First-principles data

FeCoP2S6 (space group C2, #5) was studied in DFT-LDA, where its maximum local spin moment equals 3.044 μB.
The (100) surface of O'3-NaNiO2 (space group C2/m) (5.0 Å film) was studied in r²SCAN, where its maximum local spin moment equals 0.632 μB.
Within GGA-PBEsol, monoclinic FePO4 is found to have a maximum local spin moment of 3.997 μB. Measurements on FePO4 (Pnma) find an ordered moment of 4.15 μB (for Fe, at 2 K, by neutron diffraction, on a powder).
Within HSEsol, a two-dimensional structure of MnPtS4 is found to have a maximum local spin moment of 3.459 μB.
Within GGA-PBEsol, Mo on the Ta site in behierite (BTaO4) (1/6 substitution) (remark: doubtful) is found to have a maximum local spin moment of 0.766 μB.
Mn2V2O7 (space group C2/m, #12) was studied in GGA-PBE, where its maximum local spin moment equals 4.123 μB. As measured, Mn2V2O7 (alpha, triclinic, P-1) has an ordered moment of 5.19 μB (single crystal, for Mn, 4 K, single-crystal neutron diffraction refinement).
Within GGA-PBEsol, MnTiO3-II is found to have a maximum local spin moment of 4.155 μB. As measured, MnTiO3 (R3c) has an ordered moment of 3.9 μB (for Mn, 2 K, neutron diffraction).
Within HSE, NiAl2O4 spinel is found to have a maximum local spin moment of 1.676 μB.